Simulation summary

At the r2SCAN level, tetragonal RuRh$_{4}$Al$_{5}$ (P4/mmm, tetragonal) shows a lattice constant a of 2.981 Å and a c-axis lattice parameter of 14.86 Å.
At the r2SCAN+D3(BJ) level, a sheet of InSbSe3 (P3m1) (1 layer) shows a theoretical minimum direct energy gap of 1.505 eV. Experimentally, bulk InSbSe3 (Pnma) has a band gap of 0.92 eV (optical measurement).
According to HSE12s, the (100) monoclinic Fe$_{4}$Pt$_{2}$Pd$_{3}$ surface (C2/m, monoclinic) (16.0 Å thin film) has a density of states N(E) averaged over approximately E$_{F}$ ± 0.2 eV of 0.307 states/eV per atom and a highest spin moment of any atom of 3.680 μ_B.
At the HSE06 level, Cu substituting for Ag in Ag2S3 (Fdd2) (1 in 12) (remark: doubtful: it includes the strain energy of another functional's geometry) shows a ΔE$_{sub}$ of -0.11 eV.
At the HSE06 level, the (11$\bar{2}$0) trigonal YAgSe$_{2}$ surface (P$\bar{3}$m1, trigonal) (4.0 Å thin film) shows a theoretical minimum direct energy gap of 2.380 eV.
According to PBEsol, monoclinic In$_{3}$GaNAs$_{3}$ (Cm, monoclinic) has a density of states N(E) averaged over approximately E$_{F}$ ± 0.2 eV of 0.105 states/eV per atom, a modulus of rigidity (Hill average) of 28.65 GPa, a VRH-averaged elastic modulus E of 75.30 GPa, a VRH Poisson's ratio of 0.314, a theoretical Vickers hardness (H$_{v}$, empirical model) of 4.326 GPa and a v$_{L}$ (polycrystal) of 4.251 km/s.
According to PET-MAD-S 1.6 (machine-learned potential), CuTeSe (P213) has a heat of formation of -0.08 eV/atom.
At the r2SCAN0 level, a neutral S-on-Se antisite in In2Ga2S3Se3 (R3) (40-atom cell) shows a theoretical maximum bandgap in the neighbourhood of the Fermi energy of 1.450 eV and a theoretical highest occupied to lowest unoccupied eigenvalue gap of 1.450 eV.
According to mTASK, Cd4GeSe6 (Cc) has a theoretical maximum bandgap in the neighbourhood of the Fermi energy of 2.256 eV and a theoretical highest occupied to lowest unoccupied eigenvalue gap of 2.256 eV. In the lab, it shows a band gap of 1.77 eV (single crystal, direct, photocurrent quantum yield spectra).
According to HSE06, the (100) tetragonal SrAuZn$_{3}$ surface (I4mm, tetragonal) (8.5 Å thin film) has a theoretical bandgap of 0.00 eV.
According to HSE06, Ti-site Zr in C11b Ti$_{2}$Pd (site fraction 1/18) has a density of states N(E) averaged over approximately E$_{F}$ ± 0.4 eV of 0.512 states/eV per atom.
According to PET-OMat-S (machine-learned potential), monoclinic Y$_{3}$Te$_{2}$S$_{2}$ (C2/m, monoclinic) has an incompressibility of 50 GPa.
According to PBEsol, the (100) tetragonal MgLaPd$_{2}$Al surface (P4/nmm, tetragonal) (8.5 Å thin film) has a density of states N(E) averaged over approximately E$_{F}$ ± 0.2 eV of 0.631 states/eV per atom.
According to HSE06, In-site Hg (site 3 of 4) in triclinic In$_{4}$Sn$_{3}$O$_{12}$ (P1, triclinic) (site fraction 1/8) has a theoretical maximum bandgap in the neighbourhood of the Fermi energy of 1.491 eV, a theoretical highest occupied to lowest unoccupied eigenvalue gap of 1.491 eV, a total magnetic moment per cell of 1 μ_B and a highest spin moment of any atom of 0.262 μ_B. When In4Sn3O12 (alloy, R-3) is measured, the optical gap is 3.8 eV (film, UV absorption edge).
According to HSE06, neutral Ar in an interstitial position in trigonal RbHgBiBr$_{6}$ (P312, trigonal) (supercell size: 27 atoms) has a theoretical maximum bandgap in the neighbourhood of the Fermi energy of 3.412 eV and a theoretical highest occupied to lowest unoccupied eigenvalue gap of 3.412 eV.
At the PBEsol level, the (110) tetragonal Ti$_{2}$FePt surface (P4/mmm, tetragonal) (4.0 Å thin film) shows a surface energy of 2.21 J/m^2.
At the r2SCAN level, monoclinic CsRb$_{2}$Cr$_{3}$Se$_{6}$ (Cm, monoclinic) shows an incompressibility of 47 GPa.
According to HSE06, the (010) orthorhombic NbWMo$_{4}$ surface (Cmm2, orthorhombic) (4.5 Å thin film) (remark: doubtful: it includes the strain energy of another functional's geometry) has a surface energy of 3.07 J/m^2.
According to HSE06, Sb-site Te (next to 1 Al and 3 Ga) in monoclinic Ga$_{5}$Al$_{3}$As$_{6}$Sb$_{2}$ (Pm, monoclinic) (site fraction 1/4) has a ΔE$_{sub}$ of 0.64 eV.
At the HSE06 level, the (100) tetragonal SrMgHfPt$_{2}$ surface (I$\bar{4}$m2, tetragonal) (8.7 Å thin film) shows a work function Φ of 3.29 eV.
According to HISS, a two-dimensional (2D) nanosheet of trigonal InGeS$_{3}$ (P$\bar{3}$1m, trigonal) (1-layer-thick film) has a theoretical bandgap of 3.13 eV.
According to r2SCAN, Al15GeC8O8 (R-3m) has a lattice constant a of 6.147 Å and a c-axis lattice parameter of 29.43 Å.
According to PBEsol, the (010) orthorhombic Y$_{4}$ZnGa$_{3}$ surface (Imm2, orthorhombic) (6.4 Å thin film) has a density of states N(E) averaged over approximately E$_{F}$ ± 0.2 eV of 1.134 states/eV per atom.
At the r2SCAN level, the (110) cubic MnCu$_{2}$Ga surface (Fm$\bar{3}$m, cubic) (4.1 Å thin film) (remark: doubtful: it includes the strain energy of another functional's geometry) shows a surface energy of 1.29 J/m^2.
According to MACE-MPA-0 (machine-learned potential), rhombohedral Rb$_{3}$K$_{2}$AgSb$_{2}$ (R$\bar{3}$m, rhombohedral) has a wavenumber of the lowest-lying optical phonon at the Brillouin zone centre (negative if imaginary) of 36.22 cm-1.
According to PET-OMat-S (machine-learned potential), the (100) tetragonal HfNi$_{2}$Si$_{2}$ surface (I4/mmm, tetragonal) (7.4 Å thin film) has a surface energy of 2.10 J/m^2.
At the HSE06 level, rhombohedral Ni$_{2}$Cu$_{2}$Al$_{3}$ (R3m, rhombohedral) shows a theoretical bandgap of 0.00 eV.
According to HISS, the (100) monoclinic Y$_{2}$Al$_{3}$Si$_{2}$ surface (C2/m, monoclinic) (19.8 Å thin film) (remark: doubtful: it includes the strain energy of another functional's geometry) has a surface energy of 1.37 J/m^2.
At the SevenNet-0 (machine-learned potential) level, Sc2Mn3Zn3Cd (Cm) shows a frequency of the highest optical mode at Γ in the computed cell of 220.9 cm-1.
According to r2SCAN+SOC, trigonal TaGe$_{2}$ (tantalum digermanide) (P3$_{2}$12, trigonal) has a density of states N(E) averaged over approximately E$_{F}$ ± 0.4 eV of 0.299 states/eV per atom.
At the r2SCAN level, the (001) monoclinic ScCr$_{2}$Te$_{4}$ surface (C2/m, monoclinic) (18.4 Å thin film) shows a theoretical bandgap of 0.00 eV.
According to r2SCAN, the (010) monoclinic UTi$_{2}$O$_{6}$ surface (C2/m, monoclinic) (7.5 Å thin film) has a highest spin moment of any atom of 2.046 μ_B.